DFT results

crystal	space group	system	functional	calculated band-gap energy [eV]	lab value
ScAlSi	I4$_1$md, No. 109	-	hybrid DFT (HSE06)	0.00	-
rock-salt SnTe	Fm$\bar{3}$m, No. 225	+1% [110] uniaxial strain	HISS+SOC	0.00	unstrained SnTe (NaCl type, Fm-3m): band gap = 0.18 eV (300 K)
GaNbO$_4$	I$\bar{4}$, No. 82	-	hybrid DFT (HSE06)	6.59	-
RbGaH$_4$	F$\bar{4}$3m, No. 216	lattice fixed to that of CsGaH$_4$	hybrid DFT (HSE06)	6.01	-
MgCd$_2$HgS$_4$	I$\bar{4}$2m, No. 121	(001) biaxial strain, ε = -1%	hybrid DFT (HSE06)	2.19	-
Ag2CdGeSe3Te	Cm	-0.8% biaxial strain in the (010) plane	DFT (LDA)	0.00	-
ordered Cd$_{0.5}$Mg$_{0.5}$O	P4/mmm, No. 123	-	M05-2X	5.65	-
Fr2BaSrF6	Fm-3m	+1% biaxial strain in the (111) plane	DFT (r2SCAN)	6.27	-
Hf3VAl2C2	P3m1	-	HSE12	0.00	-
BaScB$_2$O$_6$	R$\bar{3}$, No. 148	-	OFR2	0.00	-
Re$_3$Sn	Pm$\bar{3}$n, No. 223	-	hybrid DFT (HSE06)	0.00	-
BaAg2HfS4	I222	-	DD-r²SCANH+SOC	2.03	-
Lu$_2$InSn$_3$O$_6$	C2/m, No. 12	(010) biaxial strain, ε = -3%	hybrid DFT (HSE06)	0.00	-
LaCoGe3	I4mm	-	rev-vdW-DF2	0.00	band gap = 0 eV (a metal, no gap)
ZnSc$_4$As$_4$S	R3m, No. 160	-	hybrid DFT (HSE06)	2.04	-
PdSi	P4/nmm, No. 129	-	hybrid DFT (HSE06)	0.00	PdSi (B31, Pnma): band gap = 0 eV (a metal, no gap)